Computed values

When Co₃Pt₂Pd₂Ni intermetallic [No. 115] is calculated with revTPSS, the magnetic moment is 1.03 μB per atom.
When Ba₃FeSn₂O₉ (barium iron tin oxide) [No. 164] (10 GPa) is calculated with r2SCAN, the magnetic moment is 0.27 μB per atom.
When CrAl₅ intermetallic [No. 189] is calculated with r2SCAN, the magnetic moment is 0.23 μB per atom.
When NbMnAl intermetallic [No. 194] (at the lattice parameters of NbMnGa) is calculated with PBEsol, the magnetic moment is 0.65 μB per atom.
We ran rev-vdW-DF2 on FePSe₄ [No. 12] and found that its magnetic moment is 0.15 μB per atom.
When TaCrIrNi intermetallic [No. 47] is calculated with HSE06, the magnetic moment is 0.52 μB per atom.
As measured, MnAu2Al (L2_1, Fm-3m) has a saturation moment per atom of 1.05 μB. When MnAu₂Al intermetallic [No. 47] is calculated with HISS, the magnetic moment is 0.00 μB per atom.
We ran HSE06 on Hf₂TaVS₈ (hafnium tantalum vanadium sulfide) [No. 156] and found that its magnetic moment is 0.09 μB per atom.
When CaCoPt₂Ga₄ intermetallic [No. 166] is calculated with MS-B86bl, the magnetic moment is 0.15 μB per atom.
When CoCr2SnO6 [R3] (on the lattice of MnCr2SnO6) is calculated with BEEF-vdW, the magnetic moment is 0.30 μB per atom.
When MnAl₂Ge (manganese aluminum germanide) [No. 63] (opposite spins on successive (001) layers) is calculated with MS1, the magnetic moment is 0.00 μB per atom.
When Fe₂Ni₉Si (iron nickel silicide) [No. 123] is calculated with PBEsol+SOC, the magnetic moment is 0.81 μB per atom.
We ran TPSS on TaFe₄Cd intermetallic [No. 216] and found that its magnetic moment is 1.10 μB per atom.
As measured, Pd3Fe (Cu3Au type, Pm-3m) at ambient pressure has a saturation moment per atom of 1 μB (approximate value). When L12 Pd₃Fe (7.5 GPa) is calculated with HSE06, the magnetic moment is 1.13 μB per atom.
When V₂CrCN₂ [No. 69] (under biaxial strain of -0.5% in the (001) plane) is calculated with PBEsol, the magnetic moment is 0.00 μB per atom.
We ran r2SCAN on RbPrSe₂ (rubidium praseodymium selenide) [No. 166] and found that its magnetic moment is 0.50 μB per atom.
When MnRaTeO₆ [No. 149] (6 GPa) is calculated with r2SCAN, the magnetic moment is 0.33 μB per atom.
We ran r2SCAN on H₂V₂O₅ [No. 12] (under biaxial strain of +2.4% in the (001) plane) and found that its magnetic moment is 0.22 μB per atom.
We ran PBEsol on IrNi₃Ag₄ intermetallic [No. 160] and found that its magnetic moment is 0.17 μB per atom.
We ran PBEsol+SOC on KNdSe₂ (potassium neodymium selenide) [No. 166] and found that its magnetic moment is 0.74 μB per atom.
When Cr2OSeBr2 [Pmmn] (at 1 GPa) is calculated with r2SCAN+rVV10, the magnetic moment is 1.00 μB per atom.
We ran r2SCAN+rVV10 on ordered La₃MnIn₀.₅Ga₀.₅S₇ [No. 143] (opposite spins on successive (0001) layers) and found that its magnetic moment is 0.00 μB per atom.
When Ba₂UNiO₆ (barium uranium nickel oxide) [No. 225] is calculated with AK13, the magnetic moment is 0.20 μB per atom.
We ran HSE06 on PuRuB₄ (plutonium ruthenium boride) [No. 65] ([010] axis strained by +3%, remaining dimensions unchanged) (remark: not the ground state) and found that its magnetic moment is 0.84 μB per atom.
We ran r2SCAN on Ni₃AgCu₂ intermetallic [No. 156] and found that its magnetic moment is 0.28 μB per atom.
When strontium yttrium ruthenate [No. 123] is calculated with PBEsol (remark: doubtful), the magnetic moment is 0.26 μB per atom.
When Tl₂LiMnH₆ (thallium lithium manganese hydride) [No. 164] is calculated with r2SCAN, the magnetic moment is 0.20 μB per atom.
When Fe3Co3Pt2 [Pmm2] is calculated with PBEsol, the magnetic moment is 1.66 μB per atom.
When NbMoGa6 [P4/mmm] (on the lattice of NbMoAl6) is calculated with r2SCAN, the magnetic moment is 0.10 μB per atom.
When Co₂RuNi₂Al₅ intermetallic [No. 99] (-3% axial strain in the [001] direction) is calculated with r2SCAN, the magnetic moment is 0.08 μB per atom.
In the lab, NbCo2Al (Fm-3m) at ambient pressure shows a saturation moment per atom of 0.3375 μB. When Heusler NbCo2Al [Fm-3m] (at 2 GPa) is calculated with LDA, the magnetic moment is 0.43 μB per atom.
When Cu₂Cr₂SbS₆ [No. 12] (120° spin spiral) is calculated with WC, the magnetic moment is 0.00 μB per atom.